First-principles data

At the OFR2 level, cubic BaFeO3 (No. 221) (at 1.5 GPa) shows a volume per atom of 11.7 A^3/atom. When BaFeO3 (R3m) at ambient pressure is measured, the volume is 13.08 Å³/atom (293 K, diffraction).
According to PBEsol, LaPtZnAl2 (No. 107) has a volume per atom of 19.4 A^3/atom.
At the r²SCAN level, HfTiTaSn (P4mm) shows a volume per atom of 19.4 A^3/atom.
According to LDA, Ba3MgO (No. 221) (+1% biaxial strain in the (001) plane) has a volume per atom of 31.9 A^3/atom.
At the HISS level, RuRh3Al4 (No. 123) shows a volume per atom of 12.9 A^3/atom.
At the LDA level, LaAlTe2 (No. 6) shows a volume per atom of 27.5 A^3/atom.
At the HISS level, radium sulphide (No. 194) shows a volume per atom of 35.0 A^3/atom.
At the HSEsol level, chalcopyrite copper thiogallate shows a volume per atom of 18.3 A^3/atom. In experiments on it, the volume is 18.75 Å³/atom (diffraction).
At the SG4 level, ZrGeO4 (Cmmm) shows a volume per atom of 11.1 A^3/atom. In experiments on ZrGeO4 (I41/a), the volume is 10.41 Å³/atom (diffraction).
According to PBEsol, Y6Sb3Te2Se (No. 12) has a volume per atom of 27.5 A^3/atom.
According to optB88-vdW, β-selenious anhydride (+1.6% biaxial strain in the (001) plane) has a volume per atom of 14.5 A^3/atom. Measurements on unstrained SeO2 (P42/mbc) find a volume of 14.58 Å³/atom (139 K, diffraction).
At the r2SCAN+D3(BJ)-ATM level, scandium orthoniobate (No. 30) shows a volume per atom of 11.6 A^3/atom.
At the PBEsol+D3(BJ) level, yttrium oxide chloride (No. 166) shows a volume per atom of 18.3 A^3/atom. Measurements on YOCl (P4/nmm) find a volume of 16.75 Å³/atom (diffraction).
According to HSE06, RhTeS2 (No. 12) (+1.6% biaxial strain in the (001) plane) has a volume per atom of 21.4 A^3/atom.
At the r2SCAN+SOC level, Ta4GeP3 (No. 5) shows a volume per atom of 16.2 A^3/atom.
According to PET-OMat-S (machine-learned potential), In5AlP3As3 (No. 156) has a volume per atom of 27.0 A^3/atom.
According to PBEsol+D3(BJ), InAuI2 (No. 12) has a volume per atom of 34.3 A^3/atom.
According to MACE-MPA-0 (machine-learned potential), Hf3Si3N8 (No. 166) has a volume per atom of 10.9 A^3/atom.
At the LDA level, RuNiP (No. 216) shows a volume per atom of 12.4 A^3/atom.
At the HSE06 level, Ag2CdSe4 (I41/a) (remark: doubtful: the cell's symmetry or starting geometry may have kept it from a lower structure) shows a volume per atom of 23.2 A^3/atom.
At the PBEsol level, BeZnS2 (No. 122) shows a volume per atom of 16.5 A^3/atom.
According to r²SCAN, ordered Sn0.25Si0.75 (No. 63) (-2% biaxial strain in the (001) plane) has a volume per atom of 22.8 A^3/atom.
According to MACE-MPA-0 (machine-learned potential), BaMg2Au (R3m) has a volume per atom of 30.8 A^3/atom.
According to r²SCAN, Rh2O3(II)-type diindium trioxide (-0.75% uniaxial strain along [010]) has a volume per atom of 12.3 A^3/atom. In experiments on unstrained In2O3 (R-3c), the volume is 12.61 Å³/atom (diffraction).